DFT results

Calculations on Mg4ZrN4 in P-43m, #215 with PBEsol yield a mean electronic relative permittivity of 5.948, a long-wavelength refractive index (mean over directions) of 2.439 and a birefringence (extraordinary less ordinary index) of 0.000.

Calculations on rock-salt calcium monotelluride in Fm-3m, #225 with LDA yield a mean electronic relative permittivity of 7.108, a long-wavelength refractive index (mean over directions) of 2.666 and a birefringence (extraordinary less ordinary index) of 0.000.

With PBE, we obtain for BiSbSe3 in Cc, #9 (remark: doubtful) a mean electronic relative permittivity of 13.86 and a long-wavelength refractive index (mean over directions) of 3.723.

Calculations on PdPtCl4 in Pc, #7 with PBEsol (remark: doubtful) yield a mean electronic relative permittivity of 6.390 and a long-wavelength refractive index (mean over directions) of 2.528.

Calculations on Hg4ICl7 in Pm with LDA (remark: doubtful) yield a mean electronic relative permittivity of 5.320 and a long-wavelength refractive index (mean over directions) of 2.307.

With PBE, we obtain for ordered Cs1.5K0.5AgAs in Pm, #6 (remark: doubtful) a mean electronic relative permittivity of 6.844 and a long-wavelength refractive index (mean over directions) of 2.616.

Calculations on cubic strontium tin oxide in Pm-3m, #221 (+1% uniaxial strain parallel to [001]) with PBEsol yield a mean electronic relative permittivity of 4.565 and a long-wavelength refractive index (mean over directions) of 2.137.

Calculations on rutile titanium(IV) oxide (+2% uniaxial strain parallel to [100]) with PBEsol yield a mean electronic relative permittivity of 7.939 and a long-wavelength refractive index (mean over directions) of 2.818. Experimentally, unstrained TiO2 (rutile, P42/mnm) has an electronic permittivity of 7 (single crystal, direction not clearly stated) and a refractive index of 2.9 (larger of the two principal indices).

Calculations on ZnTe in F-43m (+2% biaxial strain in the (001) plane) with PBE (remark: doubtful) yield a mean electronic relative permittivity of 9.289 and a long-wavelength refractive index (mean over directions) of 3.048. In experiments on ZnTe (F-43m), the refractive index is 3.1 (300 K, near the band gap, on its long-wavelength side). In experiments on unstrained ZnTe (F-43m), the electronic permittivity is 7.28.

Calculations on tetragonal zirconium oxide sulfide in P4/nmm, #129 ((001)-plane biaxial strain: +1.5%, cell clamped out of plane) with PBE (remark: doubtful) yield a mean electronic relative permittivity of 10.31 and a long-wavelength refractive index (mean over directions) of 3.210.

With PBEsol, we obtain for double perovskite dicesium sodium yttrium hexachloride (lattice fixed to that of Cs2NaLaCl6) a mean electronic relative permittivity of 2.727, a long-wavelength refractive index (mean over directions) of 1.651 and a birefringence (extraordinary less ordinary index) of 0.000.

With PBEsol, we obtain for ordered ZnSe0.25Te0.75 in P-4m2, #115 (remark: doubtful) a mean electronic relative permittivity of 8.930 and a long-wavelength refractive index (mean over directions) of 2.988.

With PBEsol, we obtain for ordered Mg0.25Zn0.75O in P3m1, #156 (remark: doubtful) a mean electronic relative permittivity of 4.440 and a long-wavelength refractive index (mean over directions) of 2.107.

Calculations on RbAu in Pm-3m with PBE yield a mean electronic relative permittivity of 5.276.

Calculations on ordered In0.5Ga0.5S in P-6m2, #187 (-1.5% uniaxial strain parallel to [0001]) with PBE+D3(BJ) (remark: doubtful) yield a mean electronic relative permittivity of 7.002 and a long-wavelength refractive index (mean over directions) of 2.646.

With PBEsol, we obtain for PbBr2 in P42/mnm (-1% biaxial strain in the (001) plane) a mean electronic relative permittivity of 5.212 and a long-wavelength refractive index (mean over directions) of 2.283. In experiments on unstrained PbBr2 (Pnma), the refractive index is 2.53 (white light).